First-principles data

BaSc4O7 (space group No. 31), on the lattice of BaGa4O7; hybrid DFT (HSE06); calculated direct band gap: 5.986 eV; median energy of optical transitions: 9.917 eV
BeZnHgSe3 (space group No. 8); DFT (PBEsol); calculated direct band gap: 0.824 eV
In7NP6 (space group No. 119); hybrid DFT (HSE06); calculated direct band gap: 0.949 eV
triclinic Ag2Mo2O7; GW (G0W0 from r2SCAN); calculated direct band gap: 3.698 eV; vs experiment: smallest direct gap 2.71 eV (diffuse reflectance)
CuHgScTe3 (space group Cm); hybrid DFT (HSE06); calculated direct band gap: 1.602 eV
Y2AsPO6 (space group No. 160); DFT-LDA; calculated direct band gap: 3.421 eV
Cs2InF5 (space group No. 123), +0.75% biaxial strain in the (001) plane; DFT (r2SCAN); calculated direct band gap: 5.885 eV
PbMg2Se3 (space group No. 11); DFT-LDA; calculated direct band gap: 1.687 eV
Sr2BiI (space group No. 166); WC; calculated direct band gap: 0.926 eV
C4H6O2S2 (space group P-1), at 4.5 GPa; DD-r2SCANH; calculated direct band gap: 4.939 eV
Mg2TlSbN4 (space group Pmn21); evGW@r2SCAN; calculated direct band gap: 1.680 eV
Cs2PdS2 (space group Cmc21), -3.6% biaxial strain in the (100) plane, other dimensions held; evGW0@r2SCAN; calculated direct band gap: 2.968 eV